formula; space group; system; functional; remark; result; experiment
Fe1 In1 O3; R3̄c; constrained to the InAlO₃ lattice; GGA-PBEsol; -; net magnetic moment 0.44 μB/atom; -
C1 Si1; P6̄m2; -; GFN1-xTB (tight binding); -; "density of states within about 0.2 eV of the Fermi level 0.403 states/eV per atom; mean Fermi velocity 5.720 10⁵ m/s; energy relative to the P63mc structure 1357 meV/atom"; -
S4 Sn1 V1; P3̄m1; -2% [11̄00] uniaxial strain; DFT-LDA; doubtful; "density of states within about 0.2 eV of the Fermi level 0.300 states/eV per atom; spin polarisation near the Fermi level 68.88 %"; -
Al3NAsSb; P3m1; -; GGA-PBEsol; -; density of states within about 0.4 eV of the Fermi level 0.165 states/eV per atom; -
In; C2/m; -; SevenNet-l3i5 (machine-learned potential); doubtful: it relaxed to a cell whose proportions differ from the given one's by over 8%; volume 27.9 Å³/atom; In (I4/mmm): volume 26.14 Å³/atom (diffraction)
Au1 In1 Li1 Sn1; F4̄3m; -; r²SCAN+SOC; -; volume 20.3 Å³/atom; -
Ag1 Br2 Rb1; P3̄m1; -; GGA-PBE; -; volume 32.4 Å³/atom; -
ordered In₀.₅Sc₀.₅N; C2/m; -; PET-OMAD-S (machine-learned potential); -; "shear modulus (Hill average) 108.0 GPa; Young's modulus (Hill average) 270.2 GPa"; -
As4 Mo3 Nb1; Pm; biaxial ε_∥ = +0.5%, (001) plane; PW91; -; density of states within about 0.2 eV of the Fermi level 0.566 states/eV per atom; -
Mg1 Ni1 O2; R3̄m; biaxial ε_∥ = +2.4%, (0001) plane; rigid-ion Morse (force field); -; volume 9.7 Å³/atom; -
InB2As3; Cmc21; at 16 GPa; DFT-LDA; -; density of states within about 0.4 eV of the Fermi level 0.206 states/eV per atom; -
double perovskite MgLa₂TiO₆; -; at 3 GPa; GGA-PBE; -; "lattice constant a 5.558 Å; lattice constant b 5.609 Å; lattice constant c 9.630 Å; density 6.034 g/cm³; mean distance to the nearest neighbour 2.065 Å; shortest distance from O to its first shell of neighbours 1.964 Å"; MgLa2TiO6 (P21/c): a = 5.564 Å (powder XRD, on the paper's own axes)
CuPt-ordered In₀.₅Ga₀.₅P; R3m; biaxial ε_∥ = +3%, (0001) plane; MACE-MPA-0 (machine-learned potential); -; "energy relative to the unstrained cell 17.32 meV/atom; mean in-plane stress, positive in tension 3.738 GPa"; -
V2WMoTe8; Pmm2; -1.5% biaxial strain in the (010) plane; rev-vdW-DF2; -; theoretical band gap 0.00 eV; -
ordered Ge₀.₅Si₀.₅O₂; I4̄; biaxial ε_∥ = -2.4%, (110) plane; revTPSS; -; mean electron effective mass 0.53 m_e; -
ordered CoGe₀.₁₂₅Si₀.₈₇₅; Cm; -; MACE-MPA-0 (machine-learned potential); -; lowest optical phonon at the zone centre (negative if imaginary) 59.42 cm⁻¹; -